| Crystal | Space group | System | Theory | Incompressibility [GPa] | experiment |
|---|---|---|---|---|---|
| rhombohedral cadmium tin fluoride CdSnF₆ | R3̄, #148 | - | PET-OMAD-S (machine-learned potential) | 15 | - |
| Heusler SnPd₂Sc | - | - | LDA | 156 | - |
| tetragonal titanium tantalum niobium carbide TiTa₂NbC₄ | I4̄m2, #119 | - | GGA-PBEsol | 321 | - |
| Au2S | Pn-3m | - | GGA-PBEsol | 82 | bulk modulus 18.6 GPa (cubic cuprite-type, powder, 300 K, diamond-anvil cell synchrotron XRD) |
| rhombohedral AgAl intermetallic | R3̄m, #166 | - | GGA-PBEsol | 104 | - |
| hexagonal cesium tin arsenide CsSnAs | P6₃mc, #186 | - | LDA | 31 | - |
| hexagonal molybdenum boride MoB₂ | P6/mmm, #191 | on the lattice of VB2 | GGA-PBEsol | 508 | MoB2 (P6/mmm): bulk modulus 317 GPa (powder, synchrotron XRD in a diamond anvil cell to 32.1 GPa) |
| rhombohedral nickel scandium sulfide Ni₃Sc₂S₂ | R3̄m, #166 | - | GGA-PBEsol | 108 | - |
| orthorhombic hafnium tantalum boride HfTaB₄ | Pmmm, #47 | - | PET-OMAD-S (machine-learned potential) | 249 | - |
| L21 AlCu₂Zr | - | - | MACE-MPA-0 (machine-learned potential) | 135 | - |
| zinc-blende BP | F-43m | at 20 GPa | GGA-PBE | 233 | BP (F-43m) at ambient pressure: bulk modulus 172 GPa |
| tetragonal MoTi₂CN₂ | I4/mmm, #139 | - | PET-MAD-S 1.6 (machine-learned potential) | 273 | - |
| tetragonal barium zinc silicide BaZn₂Si₂ | I4/mmm, #139 | - | GGA-PBEsol | 71 | - |
| cubic ordered La₃Al₀.₅In₀.₅N | Fm3̄m, #225 | - | GGA-PBEsol | 72 | - |
| tetragonal In₂NP | P4̄m2, #115 | - | GGA-PBEsol | 91 | - |
| rock salt MgO | - | - | GGA-PBEsol | 161 | bulk modulus 163 GPa (periclase, adiabatic) |